DFT results

B6P (space group R-3m) was studied in HSE06, where its energy of formation equals -0.33 eV/atom. Measurements on B6P (R-3m) find a formation enthalpy of -0.19204 eV/atom (298 K, from white phosphorus; uncertainty up to 25 kcal/mol; assumed Debye temperature used, vapour equilibrium).
RuS (space group F-43m) was studied in r2SCAN, where its energy of formation equals -0.25 eV/atom.
Within r2SCAN+D4, Sb2Se2S (space group R-3m) is found to have a bulk modulus of 33 GPa.
Ba2SrTeO6 (space group R-3) was studied in a hybrid's calculation of manganese's light (HSE06 ΔSCF on r2SCAN+U's structure, scaled to measurement), where its energy of Mn²⁺'s emission equals 2.387 eV.